{"compound": "beta-gallium(III) nitride", "method": "LAK", "cell volume per atom [Å³/atom]": 11.8, "experimental value": "GaN (P63mc): volume 11.52 Å³/atom (diffraction)"}